Computed values

Formula; Space group; Case; Functional; Result; observed
wurtzite CdSe; P63mc; started as wurtzite; DFT (LDA); volume 26.9 Å³ per atom; volume = 28.05 Å³/atom (diffraction)
wurtzite ZnSe; P63mc; -; rVV10; formation energy -0.68 eV per atom; ZnSe (F-43m): formation enthalpy = -170 kJ/mol (give or take 0.022, at room temperature, by oxide-melt solution calorimetry)